Computed values

ZnC2O4 [P21/c], Cd substituting for Zn, 1 in 4 by DFT (LDA) → calculated largest energy gap near the Fermi level 3.138 eV, calculated energy gap between occupied and unoccupied states 3.138 eV
Sc3Ir2Sn [P4/mmm], (110) surface, 8.8 Å film by DFT (r2SCAN) → mean nearest-neighbor separation 2.738 Å, slab thickness d between the centres of the outermost atoms 6.939 Å, shortest interatomic distance 2.616 Å
Ag1 Cs2 Nb1 S4 [P1̄], Cd_{Ag}, site fraction 1/4 by r2SCAN+rVV10 (remark: doubtful: it includes the strain energy of another functional's geometry) → substitutional energy 0.66 eV
S1 Sb2 W1 (010) [C2/m], slab thickness = 7.9 Å by r2SCAN+SOC → D(E) averaged from about 0.2 eV below to about 0.2 eV above E_F 0.509 states/eV per atom
Sb2 Sn1 Zn1 [I4̄2d], Ta_{Sn}, site fraction 1/8 by DFT-PBEsol → substitutional energy 2.42 eV
Mo5 Nb1 Ti3 [Imm2] by DFT-PBEsol → V/N 15.7 Å³/atom
powellite (CaMoO₄), N_{O}, 12.5% N doping by DFT (r2SCAN) → calculated largest energy gap near the Fermi level 1.775 eV, calculated energy gap between occupied and unoccupied states 0.998 eV [expt.: undoped CaMoO4 (tetragonal scheelite, I41/a): band gap = 4.5 eV (single crystal, optical absorption)]
Ga2 Pd1 Ru1 (110) [Fm3̄m], slab thickness = 10.7 Å by DFT (r2SCAN) (remark: doubtful) → D(E) averaged from about 0.2 eV below to about 0.2 eV above E_F 0.406 states/eV per atom
Mo1 Pd1 Ti1 Zr1 (110) [F4̄3m], slab thickness = 4.5 Å by mBEEF (remark: doubtful: it includes the strain energy of another functional's geometry) → γ_surf 1.83 J/m²
C1 Mo2 N1 Ta2 [P3̄m1] by DFT (r2SCAN) → V/N 13.1 Å³/atom
Cu1 La1 Se3 Sr1 (010) [P2₁/m], slab thickness = 10.3 Å by hybrid DFT (HSE06) → electron affinity (EA) 3.50 eV
B20 CoSi [P213], Ag substituting for Si, 6.25% Ag by PBEsol+DMFT → largest long-lived d-shell local moment in the paramagnetic state 0.169 Bohr magnetons, largest instantaneous d-shell magnetic moment 1.304 Bohr magnetons
Ba1 Rh2 Sb1 (101̄0) [R3̄m], slab thickness = 7.8 Å by DFT-PBEsol → γ_surf 1.13 J/m²
Co1 W2 [I4/mcm] by DFT (r2SCAN) → D(E) averaged from about 0.2 eV below to about 0.2 eV above E_F 0.808 states/eV per atom
Mg1 Mn1 Zn6 (010) [Amm2], slab thickness = 8.3 Å by AM05 → magnetic moment 0.31 μB per atom
In3 Rh1 Sn2 Sr3 [P31m], V_{Sn}⁰, 27-site supercell, all Δμ = 0 relative to the elemental phases by SevenNet-l3i5 (machine-learned potential) → defect formation enthalpy ΔH_f 0.64 eV
Ga2 Mo1 Ti3 (100) [Cmmm], slab thickness = 6.4 Å by DFT (r2SCAN) → D(E) averaged from about 0.2 eV below to about 0.2 eV above E_F 1.128 states/eV per atom
TiPd5Sb [P4/mmm], neutral Ti vacancy, 28-atom cell, from the pure elements by PET-OMAD-S (machine-learned potential) → defect formation enthalpy ΔH_f 3.37 eV
Ta1 Ti1 W1 (112̄0) [P3m1], slab thickness = 6.8 Å by DFT-PBEsol → γ_surf 2.68 J/m²
Pt1 Sc2 Sn1 [P2₁/m] by PET-MAD-S 1.6 (machine-learned potential) (remark: without LO-TO splitting) → top zone-centre optical mode 254 cm^-1
Cr1 Ga2 Pt9 [P4/mmm] by r2SCAN+rVV10 → D(E) averaged from about 0.4 eV below to about 0.4 eV above E_F 0.770 states/eV per atom, spin polarisation in the vicinity of the Fermi level 30.81 %, largest atomic spin magnetic moment 3.140 Bohr magnetons
Mo2 Nb1 (101̄0) [P3̄m1], slab thickness = 7.8 Å by DFT (LDA) → work function 3.76 eV
Ba1 Sn1 Zn1 (112̄0) [P6₃/mmc], slab thickness = 7.0 Å by DFT (r2SCAN) → calculated E_g 0.00 eV
S1 Sn1 Y2 [I4₁/amd] by hybrid DFT (HSE06) → D(E) averaged from about 0.4 eV below to about 0.4 eV above E_F 0.181 states/eV per atom, G_VRH 42.11 GPa, Young's modulus (Voigt–Reuss–Hill average) 104.9 GPa, elastic modulus C11 162.2 GPa, elastic modulus C12 20.47 GPa, elastic modulus C13 20.06 GPa
B1 PuSb by DFT-PBEsol (remark: doubtful) → enthalpy of formation -0.66 eV per atom [expt.: formation enthalpy = -150 kJ/mol (298 K)]
Al6 Ru1 Si2 (101̄0) [P6̄2m], slab thickness = 17.5 Å by r2SCAN+SOC → work function 3.88 eV
Ga3 La1 N6 Y2 [C2] by DFT (r2SCAN) → calculated E_g 2.87 eV
half-Heusler ZrRuSb (110), slab thickness = 15.5 Å by DFT-PBEsol → calculated E_g 0.00 eV
Mo3 Nb1 Se6 Te2 [P3m1], V_{Te}⁰ (site 2 of 2), 36-atom supercell by hybrid DFT (HSE06) → D(E) averaged from about 0.4 eV below to about 0.4 eV above E_F 0.211 states/eV per atom
Fe5 Pt1 (112̄0) [R3̄m], slab thickness = 5.8 Å by MACE-MPA-0 (machine-learned potential) (remark: not the ground state) → γ_surf 1.28 J/m²
Ca2 O6 Pb1 Sn1 (010) [P2₁/c], slab thickness = 8.7 Å by hybrid DFT (HSE06) → electron affinity (EA) 4.79 eV
Al1 N3 Sc4 [P6₃/mmc] by DFT (LDA) → D(E) averaged from about 0.4 eV below to about 0.4 eV above E_F 0.285 states/eV per atom